Calculated properties

formula  space group  case  method  remark  result  experiment
HfS2Cl2  C2/m, no. 12  two-dimensional structure, 2L  HSE06+D3  -  cleavage energy 0.19 J/m2  -
Ir2As2TeSe  P21, no. 4  -  DFT (PBEsol)  -  Poisson's ratio (Hill average) 0.250; longitudinal speed of sound in a polycrystal 5.188 km/s; transverse speed of sound in a polycrystal 2.996 km/s; elastic Debye temperature 374.0 K  -
Rh2Cu3Ni3Pd4  I4/mmm, no. 139  -  PET-OMat-S (machine-learned potential)  -  shear modulus (Hill average) 63.12 GPa; Young's modulus (Hill average) 168.5 GPa; highest zone-centre vibration of the computed cell 242.4 cm⁻¹; energy of mixing from RhNi3Pd2 and RhCu3Pd2 in the P4/mmm structure 2.844 meV/atom; Poisson's ratio (Hill average) 0.335; longitudinal speed of sound in a polycrystal 4.931 km/s  -
Zr3Au2Al  Fd-3m, no. 227  scandium substituting for zirconium, substitution level 1/12  DFT (PBEsol)  -  substitution energy -0.36 eV  -
fluorite-type PtIn2  -  tantalum substituting for indium, substitution level 1/16  BLYP  doubtful: it includes the strain energy of another functional's geometry  substitution energy 0.39 eV  -
MnFe4PdNi4  P4mm, no. 99  -  hybrid DFT (HSE06)  -  density of states within about 0.4 eV of the Fermi level 0.439 states/eV per atom; spin polarisation near the Fermi level -53.81 %; largest spin moment on one atom 4.006 μB  -
YRu2Zn2C  P4/mmm, no. 123  -  OFR2  -  density of states within about 0.4 eV of the Fermi level 0.474 states/eV per atom  -
gamma-MoC  P-6m2  -  DFT (r2SCAN)  -  density of states within about 0.4 eV of the Fermi level 0.214 states/eV per atom  -
TiPdPb  F-43m  -  DD-r2SCANH  -  computed widest gap near the Fermi level 0.574 eV; computed gap between filled and empty levels 0.574 eV  -
Nb3As2P  Imm2, no. 44  neutral phosphorus antisite on the arsenic site (site 2 of 3), 36-atom supercell, referenced to the pure elements  hybrid DFT (HSE06)  doubtful: it includes the strain energy of another functional's geometry  formation energy -0.46 eV  -
In2Al2N3P  Pm  neutral In vacancy (next to 2 N and 2 P), under -2.4% of biaxial strain in the (001) plane (on the ordered crystal's own axes), 32-atom cell  PBEsol+D3(BJ)  -  net spin moment of the cell 0.991 μB; largest spin moment on one atom 0.170 μB  -
Na2TaVSe4 (11-20)  P-6m2, no. 187  8.6 Å thick film  hybrid DFT (HSE06)  -  largest spin moment on one atom 2.091 μB  -
CaWO4 (calcium tungstate)  P2/c, no. 13  neutral oxygen vacancy (4-fold site), 24-atom supercell  hybrid DFT (HSE06)  -  mean outward shift of the defect site's first shell of neighbours -0.032 Å; largest shift of a host atom 0.210 Å  -
Ni4Hg3Ge  Fmmm  -  DFT (r2SCAN)  -  reflectance at 589 nm 47.13 %; refractive index at 589 nm 2.488; extinction coefficient at 589 nm 2.580; refractive index at 193 nm 1.109; extinction coefficient at 193 nm 2.231  -
BiCoO3 (bismuth cobaltite)  Pnma, no. 62  (100) surface, 10.9 Å thick film  HSE12+SOC  -  ionization energy 6.03 eV  -
Nb2CoAl3  P63/mmc, no. 194  -  MACE-MPA-0 (machine-learned potential)  -  shear modulus (Hill average) 89.79 GPa; Young's modulus (Hill average) 226.9 GPa; elastic constant C11 277.3 GPa; elastic constant C12 90.26 GPa; elastic constant C13 103.9 GPa; elastic constant C33 289.8 GPa  -
In8Sn3 (100)  C2/m, no. 12  15.3 Å thick film  hybrid DFT (HSE06)  doubtful: it includes the strain energy of another functional's geometry  surface energy 0.39 J/m2  -
Ti2MnPt2CuAl2  P-4m2  neutral Pt vacancy (site 2 of 2), 32-atom cell, from the pure elements  DFT (r2SCAN)  -  formation energy 3.03 eV  -
rock-salt scandium monosulfide  Fm-3m, no. 225  carbon substituting for sulfur, substitution level 1/16  DFT (r2SCAN)  -  density of states within about 0.4 eV of the Fermi level 0.518 states/eV per atom  -
Ag2SeO4 (silver selenate)  Fddd, no. 70  -  BLYP+D3(BJ)  doubtful: it includes the strain energy of another functional's geometry  formation energy -0.16 eV/atom  formation enthalpy = -420.5 kJ/mol (298 K)
Fr4IrO4  C2/m, no. 12  neutral francium vacancy (4-fold site), 36-atom supercell  r2SCAN+D3(BJ)  not the ground state; doubtful  net spin moment of the cell 5.003 μB; largest spin moment on one atom 1.345 μB  -
KSnH (100)  Ama2, no. 40  7.0 Å thick film  DFT (r2SCAN)  -  surface energy 0.32 J/m2  -
Co5NiB2  Pmn21, no. 31  carbon substituting for boron (site 2 of 2), substitution level 1/8  DFT (r2SCAN)  -  density of states within about 0.4 eV of the Fermi level 0.784 states/eV per atom; spin polarisation near the Fermi level -61.34 %; net spin moment of the cell 30.04 μB; largest spin moment on one atom 1.607 μB  -
Y3ScO6  R-3, no. 148  -  DFT (r2SCAN)  -  volume 14.1 Å³/atom  -
Sc2Zn2O5  R3m, no. 160  hafnium substituting for scandium (5-fold site), substitution level 1/8  DFT (r2SCAN)  -  substitution energy 1.66 eV  -
Ba2Zr2O5  P4/mmm, no. 123  strontium substituting for barium (8-fold site), substitution level 1/8  M06-SX  doubtful: the k-points may have missed a band edge, or a crossing of bands  computed gap between filled and empty levels 0.129 eV  -
TiNiP  Pnma, no. 62  -  SOGGA11  -  density of states within about 0.4 eV of the Fermi level 0.687 states/eV per atom  -
Zr2Ti2C3N  R-3m  -  DFT (PBEsol)  -  volume 11.2 Å³/atom  -
Co3Ni2Si10  I4/mmm, no. 139  -  SevenNet-0 (machine-learned potential)  -  shear modulus (Hill average) 17.98 GPa; Young's modulus (Hill average) 51.87 GPa; elastic constant C11 183.5 GPa; elastic constant C12 120.5 GPa; elastic constant C13 144.6 GPa; elastic constant C33 166.8 GPa  -
Be2Zn2TeSe3  Pm, no. 6  -  DFT (PBEsol)  -  hole mass (harmonic mean over directions) 0.323 m_e; shear modulus (Hill average) 35.42 GPa; Young's modulus (Hill average) 90.13 GPa; highest zone-centre vibration of the computed cell 502.5 cm⁻¹; energy of mixing from BeZnTe2 and BeZnSe2 in the Pmc21 structure 31.01 meV/atom; Poisson's ratio (Hill average) 0.272  -
Ag3TeSe3Br  R3m, no. 160  bismuth substituting for selenium, substitution level 1/12  rev-vdW-DF2  -  computed widest gap near the Fermi level 0.267 eV; computed gap between filled and empty levels 0.267 eV  -
CdO  Fm-3m  -  SOGGA  -  reflectance at 589 nm 23.14 %; refractive index at 589 nm 2.720; extinction coefficient at 589 nm 0.563; refractive index at 193 nm 2.236; extinction coefficient at 193 nm 1.528  refractive index = 2.49 (at 671 nm, lithium light)